* ordered WS0.5Se1.5, free-standing 2D crystal: HSE06@PBE theoretical band-gap energy 2.2 eV
* Sn3GeSi2N8 (Pm), +1% uniaxial strain along [001]: DFT (PBE) energy difference ΔE with respect to the unstrained lattice 0.588 meV/atom, σ (uniaxial, tension positive) 1.443 GPa
* cubic antiperovskite Ca3NP: MACE-MPA-0 (machine-learned potential) bulk modulus K 69 GPa
* WTa2CN2 (Pm), +2.4% isotropic strain within the (010) plane: DFT (PBE) cell length a 5.311 Å, unit cell dimension b 2.870 Å, lattice constant c 5.378 Å, crystal density 13.64 g/cc, ⟨dNN⟩ 2.117 Å, min. N–1NN distance 2.075 Å
* YAgCs2Cl6 (Fm-3m), -1% isotropic strain within the (001) plane: HSE06@PBE theoretical band-gap energy 5.4 eV
* PbCdSb4O12 (P-31m): DFT (PBEsol) conduction-band effective mass 0.32 m_0
* PbC3 (P-4m2): rev-vdW-DF2 theoretical band-gap energy 0.0 eV
* hcp Ru, pressure: 7.5 GPa: DFT (PBE) mean density of states in a window of roughly ±0.2 eV centred on EF 0.815 states/eV per atom, mean Fermi velocity ⟨vF⟩ 6.459 10⁵ m/s
* CuAsBr4 (C2/m), at 0.5 GPa: PBE+D3(BJ) (remark: without LO-TO splitting) highest optical phonon frequency at Γ 223 cm-1
* 4H-Ge, +2.25% shear, axes [1-100] and [0001]: Tersoff (force field) (remark: without LO-TO splitting) highest optical phonon frequency at Γ 335 cm-1 [experiment: unstrained Ge (Fd-3m): highest zone-centre phonon = 301 cm⁻¹ (Raman spectroscopy)]
* SnO, free-standing 2D crystal: PBE+D3 ionization potential 5.4 eV
* CdHgSSe (Pmm2), +2.4% biaxial strain in the (001) plane: vdW-DF-cx energy difference ΔE with respect to the unstrained lattice 3.202 meV/atom, average in-plane stress (tensile positive) 0.764 GPa
* rutile MnF2: DFT (PBEsol) (remark: not the ground state) atomic volume 13 Å3/atom [experiment: volume = 13.10 Å³/atom (diffraction)]
* Co3NiSi8 (C2/m), +1.5% biaxial strain in the (100) plane: DFT (PBE) atomic volume 13 Å3/atom
* Ta3CN2 (Imm2): DFT-LDA mean density of states in a window of roughly ±0.4 eV centred on EF 0.233 states/eV per atom
* Pt2LaSi (R-3m), under uniaxial strain of +1% in the [11-20] direction: PET-MAD-S 1.6 (machine-learned potential) energy difference ΔE with respect to the unstrained lattice 1.010 meV/atom, σ (uniaxial, tension positive) 1.589 GPa
* AuCs (Pm-3m): DFT-LDA atomic volume 33 Å3/atom [experiment: volume = 38.71 Å³/atom (diffraction)]
* Sn2TiS4Se2 (P-3m1), +0.8% isotropic strain within the (0001) plane: PET-MAD-S 1.6+D3(BJ) (machine-learned potential) atomic volume 23 Å3/atom
* Co2FeC (Pnma): DFT (PBE) theoretical band gap on the k-point mesh, which may exceed the true gap (0 if below 0.1 eV) 0.00 eV
* NbMoO4 (Pmn21): PET-MAD-S 1.6 (machine-learned potential) atomic volume 11 Å3/atom
* Ta2TiCN2 (P-3m1): vdW-DF-cx mean density of states in a window of roughly ±0.2 eV centred on EF 0.395 states/eV per atom
* TlKI2 (P-3m1): DFT (r2SCAN) lowest zone-center optical phonon frequency (negative if imaginary) 38.14 cm-1
* CrZnSSe (Cm): DFT (PBE) (remark: not the ground state) crystal density 4.359 g/cc, ⟨dNN⟩ 2.382 Å, cell length a 6.944 Å, unit cell dimension b 3.867 Å, lattice constant c 6.926 Å, interaxial angle β in the conventional cell 110.7 °
* SnHg2F6 (P-31m): SevenNet-0 (machine-learned potential) c44 16.65 GPa, Voigt-Reuss-Hill Poisson ratio ν_VRH 0.303, longitudinal acoustic velocity (polycrystalline average) 2.213 km s⁻¹, isotropic aggregate VS 1.176 km s⁻¹, θD from the mean sound velocity 150.4 K